{"formula": "Mg3N2O8", "sg": "P21/c", "xc": "DFT-PBE", "remark": "doubtful", "harmonic average of the effective mass of holes over crystal directions [m0]": 6.957}
{"formula": "TlInN₂", "sg": "Cm", "case": "[001], [010] shear strain component = +4.5%", "xc": "DFT-PBEsol", "strain energy [meV/atom]": 4.579, "shear stress τ [GPa]": 2.021}
{"formula": "Pb₂ZnReO₆", "sg": "Fm3̄m", "xc": "DFT-PBEsol", "remark": "doubtful", "ΔE_f [eV atom⁻¹]": -1.39}
{"formula": "SnGe", "sg": "C2/m", "case": "(001)-plane biaxial strain: +0.75%", "xc": "DFT-r2SCAN", "total DOS at the Fermi energy [states/eV per atom]": 0.461}
{"formula": "VCuI₂H", "sg": "P2/m", "case": "at the lattice parameters of VCuI₂F", "xc": "DFT-r2SCAN", "largest single-site spin moment (m_max) [μB]": 2.058}
{"formula": "AgCuS", "sg": "Cmcm", "case": "+2.4% axial strain along [100] at fixed cross-section", "measured": "unstrained AgCuS (room-temperature orthorhombic (beta), Cmc21): band gap = 0.9 eV (optical diffuse reflectance)", "xc": "HSEsol", "calculated band-gap energy [eV]": 1.26}
{"formula": "SrRuO₃", "sg": "I4/mcm", "case": "(001)-plane biaxial strain: -1.2%", "measured": "unstrained SrRuO3 (orthorhombic): saturation moment per atom = 0.28 μB (low temperature)", "xc": "vdW-DF-cx", "net magnetization [μB per atom]": 0.31}
{"formula": "NbN", "sg": "Fm-3m", "case": "on the lattice of ZrN", "measured": "NbN (Fm-3m): bulk modulus = 319 GPa (on a polycrystal)", "xc": "MACE-MPA-0 (machine-learned potential)", "bulk modulus [GPa]": 155}
{"formula": "rock salt InN", "sg": "Fm3̄m", "xc": "DFT (LDA)", "G_H [GPa]": 110.7, "Young's modulus E in the Hill approximation [GPa]": 279.4, "elastic stiffness constant C11 [GPa]": 310.6, "elastic stiffness constant C12 [GPa]": 137.3, "elastic stiffness constant C44 [GPa]": 130.5}
{"formula": "TiTaSi2", "sg": "P-6m2", "case": "-1.2% uniaxial strain along [001]", "xc": "MACE-MPA-0 (machine-learned potential)", "lowest zone-centre optic mode frequency (negative when imaginary) [1/cm]": 110.9}
{"formula": "La₂PtZnGe₂", "sg": "P6̄m2", "xc": "DFT-PBEsol", "density [g/cc]": 8.384, "average nearest-neighbor distance ⟨d_NN⟩ [Å]": 2.714, "unit-cell edge length a [Å]": 4.307, "length of lattice vector c [Å]": 8.426, "mean Zn-site bond distance (CN = 3) [Å]": 2.487}
{"formula": "Ge₃S₂Se", "sg": "P3̄m1", "xc": "DFT-PBE", "lowest zone-centre optic mode frequency (negative when imaginary) [1/cm]": -118.3}
{"formula": "Pb₂ZrTiO₆", "sg": "P4mm", "case": "+1% axial strain in the [100] direction", "xc": "DFT-PBE", "remark": "doubtful", "m_e* [m0]": 0.91}
{"formula": "wurtzite AlN", "sg": "P63mc", "case": "-0.75% biaxial strain in the (0001) plane", "measured": "unstrained AlN (P63mc): volume = 10.43 Å³/atom (diffraction)", "xc": "DFT-PBE", "cell volume per atom [Å3/atom]": 10.5}
{"formula": "LiSbSe₂", "sg": "R3̄m", "xc": "HSE06@PBE", "calculated minimum vertical band gap [eV]": 1.027}
{"formula": "NiSbS₃", "sg": "C2/m", "xc": "rev-vdW-DF2", "density [g/cc]": 4.769, "average nearest-neighbor distance ⟨d_NN⟩ [Å]": 2.357, "unit-cell edge length a [Å]": 6.648, "lattice constant b [Å]": 10.60, "length of lattice vector c [Å]": 5.991, "lattice angle β of the conventional cell [deg]": 114.1}
{"formula": "InSc₃N₄", "sg": "Pmm2", "case": "(001)-plane biaxial strain: +1%", "xc": "MACE-MPA-0+D3(BJ) (machine-learned potential)", "strain energy [meV/atom]": 1.836, "mean in-plane stress (negative in compression) [GPa]": 2.151}
{"formula": "SnSi₅C₆", "sg": "R3", "case": "(0001)-plane biaxial strain: +0.8%", "xc": "HSE06@PBE", "calculated band-gap energy [eV]": 3.36}
{"formula": "rock-salt TiC", "sg": "Fm-3m", "case": "at 3 GPa", "xc": "GFN1-xTB (tight binding)", "remark": "without LO-TO splitting", "ω_max(Γ) [1/cm]": 393}
{"formula": "delafossite AgTaN₂", "sg": "R3̄m", "case": "(0001)-plane biaxial strain: -1%", "xc": "MACE-MPA-0 (machine-learned potential)", "strain energy [meV/atom]": 3.282, "mean in-plane stress (negative in compression) [GPa]": -3.871}
{"formula": "CaIn2", "sg": "P63/mmc", "xc": "DFT-PBE", "DOS within ~0.4 eV of E_F [states/eV per atom]": 0.208}
{"formula": "W₃MoFe₈", "sg": "P3m1", "xc": "SevenNet-0 (machine-learned potential)", "lowest zone-centre optic mode frequency (negative when imaginary) [1/cm]": 84.71}
{"formula": "Ge₂SSe", "sg": "Pmc2₁", "measured": "Ge2SSe (alloy, Pnma): band gap = 1.38 eV (polarised absorption and photoreflectance)", "xc": "HSE06@PBE", "calculated band-gap energy [eV]": 1.37}
{"formula": "ZrAlC₂", "sg": "P4/mmm", "xc": "DFT-PBE", "bulk modulus [GPa]": 193}
{"formula": "MoAg", "sg": "Cmmm", "case": "+2.4% uniaxial strain along [100], other dimensions held", "xc": "DFT-PBEsol", "DOS within ~0.2 eV of E_F [states/eV per atom]": 0.684, "average Fermi velocity [10⁵ m/s]": 5.759, "strain energy [meV/atom]": 6.391, "σ (uniaxial, tension positive) [GPa]": 5.187}
{"formula": "Pd₂Pt", "sg": "Cmcm", "case": "at 8 GPa", "xc": "MACE-MPA-0 (machine-learned potential)", "cell volume per atom [Å3/atom]": 14.8}
{"formula": "Bi₂Se₃", "case": "ultrathin sheet", "xc": "PET-OMat-S (machine-learned potential)", "mean in-plane stiffness (2D Young's modulus) [N/m]": 49.96}
{"formula": "ZrSn₃S₈", "sg": "R3̄m", "xc": "r²SCAN+D3(BJ)-ATM", "harmonic average of the effective mass of holes over crystal directions [m0]": 0.882}
{"formula": "TaNb₂WC₄", "sg": "Pmm2", "xc": "revPBE", "DOS within ~0.2 eV of E_F [states/eV per atom]": 0.628}
{"formula": "Ga3AlAs4", "sg": "Pmm2", "case": "+2% biaxial strain in the (100) plane", "xc": "GFN1-xTB (tight binding)", "lowest zone-centre optic mode frequency (negative when imaginary) [1/cm]": 57.77}
{"formula": "TaNbN₂", "sg": "P6̄m2", "case": "(0001)-plane biaxial strain: -1.5%", "xc": "DFT-PBEsol", "unit-cell edge length a [Å]": 2.908, "length of lattice vector c [Å]": 5.583, "density [g/cc]": 12.26, "average nearest-neighbor distance ⟨d_NN⟩ [Å]": 2.182, "minimum first-shell coordination distance d_min of N [Å]": 2.180, "longest N bond length in the first coordination shell [Å]": 2.186}
{"formula": "RhCd₂", "sg": "P4/mmm", "case": "(001)-plane biaxial strain: -0.8%", "xc": "DFT-PBE", "calculated band-gap energy [eV]": 0.00}